PBEsol run on Mg-Zn-Ag compound Mg3Zn2Ag3 (space group P-62m) finished: calculated E_gap = 0.00 eV
HSE06 run on scandium gallium nitride ScGaN2 (space group P3m1), -4.5% uniaxial strain along [1-100] finished: calculated E_gap = 3.40 eV
r2SCAN run on magnesium mercury zinc sulfide Mg2HgZnS4 (space group R3m) finished: calculated E_gap = 1.53 eV
PBEsol run on tantalum hafnium molybdenum phosphide TaHfMo2P4 (space group Amm2), on the lattice of TaNbMo2P4 finished: calculated E_gap = 0.00 eV
HSE06 run on beryllium lithium chloride BeLi2Cl4 (space group I-42m) finished: calculated E_gap = 7.56 eV
HSE06 run on Zn-Cu compound Zn3Cu (space group I4/mmm) finished: calculated E_gap = 0.00 eV
HSE06 run on tin oxide Sn3O4 (space group P2_1/c), +2.4% biaxial strain in the (100) plane finished: calculated E_gap = 2.65 eV [expt.: Sn3O4 (P21/c): band gap 2.61 eV (nanostructure, diffuse reflectance)]
HISS run on magnesium zinc oxide Mg3Zn4O7 (space group R3m) finished: calculated E_gap = 3.90 eV
LDA run on PbGeTe4 (space group I422), -0.5% biaxial strain in the (001) plane finished: calculated E_gap = 0.00 eV
AK13 run on W4SeTe7 (space group Cm), -0.8% uniaxial strain along [001] finished: calculated E_gap = 0.96 eV
HSE06 run on Cu2HgSiSeS2Te (space group Cm), -0.5% uniaxial strain along [100] finished: calculated E_gap = 1.19 eV
PBEsol run on Mn-Rh-In compound Mn2RhIn (space group F-43m), on the lattice of Mn2CoIn finished: calculated E_gap = 0.00 eV
PBEsol+D3(BJ) run on Ca6MgCd3InGa (space group I4mm) finished: calculated E_gap = 0.00 eV
r2SCAN+rVV10 run on chromium sulfide CrS2 (space group Pa-3) finished: calculated E_gap = 0.00 eV
HSEsol run on AgCuHgPbTe4 (space group I-4) finished: calculated E_gap = 0.00 eV
HSE06 run on Sc2InAlN4 (space group Cmmm), -3% biaxial strain in the (100) plane finished: calculated E_gap = 1.83 eV
HSE06 run on Cd6S2Te3Se (space group Cm) finished: calculated E_gap = 1.02 eV
r2SCAN+D3(BJ) run on hafnium selenide Hf3Se2 (space group I4/mmm) finished: calculated E_gap = 0.00 eV
r2SCAN run on gallium aluminum nitride GaAl3N4 (space group Amm2), -0.5% biaxial strain in the (001) plane finished: calculated E_gap = 3.73 eV [expt.: Al0.75Ga0.25N (alloy, wurtzite, P63mc): band gap 5.25 eV (film, 300 K, deep-UV photoluminescence)]
evGW0@PBEsol run on hafnium sulfide HfS2 (space group R-3m), at 0.5 GPa finished: calculated E_gap = 1.94 eV [expt.: HfS2 (CdI2-type layered hexagonal, P-3m1) at ambient pressure: band gap 2.01 eV (single crystal, 300 K, optical absorption)]
PBE0 run on Ti-Au-Al compound TiAuAl (space group F-43m) finished: calculated E_gap = 2.05 eV
HSE06+D3 run on B2BrI5 (space group Pm), at 2 GPa finished: calculated E_gap = 3.38 eV
RS-DDH+SOC run on cesium rubidium selenide Cs3RbSe2 (space group P-4m2), on the lattice of Cs3RbTe2 finished: calculated E_gap = 3.22 eV
HSE06 run on C54 TiGe2, -1% biaxial strain in the (100) plane finished: calculated E_gap = 0.00 eV [expt.: unstrained TiGe2 (Fddd): band gap 0 eV (metallic, no gap)]